Simulation summary

optB88-vdW gives monoclinic Cs$_2$TiBrI$_4$Cl (space group Cm) a V/N of 39.5 A^3/atom.
DFT-PBE gives rhombohedral ScAl$_3$O$_6$ (space group R3) a V/N of 9.5 A^3/atom.
DFT-PBEsol gives monoclinic Os$_2$CrFeSb$_6$As$_2$ (space group Cm) a V/N of 19.7 A^3/atom.
MACE-MPA-0 (machine-learned potential) gives Hf2O2STe (space group P21) a V/N of 16.8 A^3/atom.
MACE-MPA-0 (machine-learned potential) gives monoclinic Zn$_6$S$_2$Se$_3$Te (space group Pm) a V/N of 23.4 A^3/atom.
r²SCAN+D3(BJ) gives wolframite-type scandium orthotantalate (space group P2/c) a V/N of 11.5 A^3/atom.
DFT-PBE predicts that tetragonal YScN$_2$ (space group P4/mmm) has a V/N of 13.2 A^3/atom.
DFT-PBEsol predicts that monoclinic NbW$_2$SiGe$_5$ (space group Cm) has a V/N of 15.0 A^3/atom.
optB88-vdW predicts that ZrSn3Se8 (space group P-3m1) has a V/N of 27.2 A^3/atom.
SevenNet-0 (machine-learned potential) predicts that rhombohedral Ni$_3$Au$_2$ (space group R-3m) has a V/N of 14.4 A^3/atom.
GFN1-xTB (tight binding) gives rhombohedral Al$_4$P$_3$As (space group R3m) a V/N of 21.5 A^3/atom.
DFT-PBE gives tetragonal bismuth oxyselenide (space group I4/mmm) a V/N of 19.1 A^3/atom. When it is measured, the volume is 18.49 Å³/atom (diffraction).
PET-OMAD-S (machine-learned potential) predicts that α-CsSnI3 (space group Pm-3m) has a V/N of 45.8 A^3/atom. In experiments on CsSnI3 (Pnma), the volume is 43.59 Å³/atom (300 K, diffraction).
DFT-r2SCAN predicts that monoclinic Li$_2$TaNbO$_6$ (space group C2) has a V/N of 11.9 A^3/atom.
GFN1-xTB (tight binding) predicts that orthorhombic InGa$_2$P$_3$ (space group Cmc2$_1$) has a V/N of 23.4 A^3/atom.
DFT-PBEsol predicts that Hf6ZrTiO16 (space group Amm2) has a V/N of 10.9 A^3/atom.
PET-OMat-S (machine-learned potential) gives trigonal Ga$_6$AsP$_2$Sb$_3$ (space group P31m) a V/N of 25.9 A^3/atom.
PET-MAD-S 1.6 (machine-learned potential) predicts that tetragonal Cd$_3$STe$_2$ (space group I-4m2) has a V/N of 31.7 A^3/atom.
PET-MAD-S 1.6 (machine-learned potential) gives trigonal MgZnO$_2$ (space group P3m1) a V/N of 11.8 A^3/atom.
DFT-PBE gives tetragonal HfZrGeSiO$_8$ (space group I-4) a V/N of 10.3 A^3/atom.
MACE-MPA-0 (machine-learned potential) predicts that orthorhombic MnCoB$_4$ (space group Pmm2) (remark: doubtful: it relaxed to a cell whose proportions differ from the given one's by over 8%) has a V/N of 7.6 A^3/atom.
DFT-PBE gives rhombohedral silver metaantimonate (space group R-3c) (remark: doubtful) a V/N of 12.5 A^3/atom. As measured, AgSbO3 (Fd-3m) has a volume of 13.44 Å³/atom (298 K, diffraction).
GFN1-xTB (tight binding) gives monoclinic Al$_2$In$_2$GaP$_5$ (space group Pm) a V/N of 23.3 A^3/atom.
DFT-r2SCAN gives monoclinic TaNbAs$_2$ (space group Cm) a V/N of 17.5 A^3/atom.